Ta6Mo5Co (space group Immm, #71), neutral C_i, 24-atom supercell by HSE06 → DOS near EF (about ±0.4 eV) 0.418 states/eV per atom
Co2Ni3As2 (space group Ibam), (110) surface, 10.0 Å film by r2SCAN → surface energy σ 1.48 J/m²
Al (space group I4/mmm, #139), In_Al, 1-in-36 replacement by HLE17 → DOS near EF (about ±0.4 eV) 0.386 states/eV per atom
GdRhSi (space group Pnma, #62) by PBEsol (remark: without LO-TO splitting) → maximum zone-center phonon frequency (no LO-TO splitting) 346 cm⁻¹
Mg2In9Sn (space group P4/mmm, #123), neutral V_In (site 4 of 4), 24-atom supercell by TM → DOS near EF (about ±0.4 eV) 0.458 states/eV per atom
TaNb5As2P4 (space group P1, #1), neutral P_Ta, 48-atom supercell, elemental reference states by SevenNet-0+D3(BJ) (machine-learned potential) → energy of formation 2.72 eV
Ca2RhPt3Si4 (space group P-4m2, #115), neutral V_Pt (4-fold site), 40-atom supercell by SCAN+rVV10 → DOS near EF (about ±0.4 eV) 0.386 states/eV per atom
(100) Mg4Pt2Ga3 surface (space group C2/m, #12), 13.6 Å slab by r2SCAN → DOS near EF (about ±0.2 eV) 0.250 states/eV per atom
MnS2O6F2 (space group P-3) by rVV10 (remark: without LO-TO splitting) → maximum zone-center phonon frequency (no LO-TO splitting) 1154 cm⁻¹
(110) SrCa2Al surface (space group P4mm, #99), 5.4 Å slab by PBEsol (remark: doubtful) → DOS near EF (about ±0.2 eV) 1.024 states/eV per atom
Co3Al3Si (space group R-3m, #166), Ga_Si, 1-in-4 replacement by PBEsol → substitutional energy 0.39 eV
(100) Ru4NiSi5 surface (space group C2/m, #12), 11.7 Å slab by TM → DOS near EF (about ±0.2 eV) 0.365 states/eV per atom
CaF2-type CoSi2 by SOGGA11 → average volume per atom 13.1 Å³/atom [observed: volume = 12.87 Å³/atom (diffraction)]
CaMg2AsSb (space group P3m1, #156), neutral Mg_i, 45-atom supercell by LDA (remark: doubtful) → total spin magnetic moment of the cell 0.160 μ_B, largest on-site spin moment 0.010 μ_B
(100) BaAg2GeS4 surface (space group I222, #23), 10.0 Å slab by r2SCAN (remark: doubtful: a label or description may not fit the structure that was computed) → electron affinity χ 3.83 eV
Ga3Al5P8 (space group Amm2, #38), neutral V_P (site 6 of 6), 32-atom supercell by r2SCAN+D3(BJ)-ATM → calculated energy separation between the highest filled and lowest empty states 0.000 eV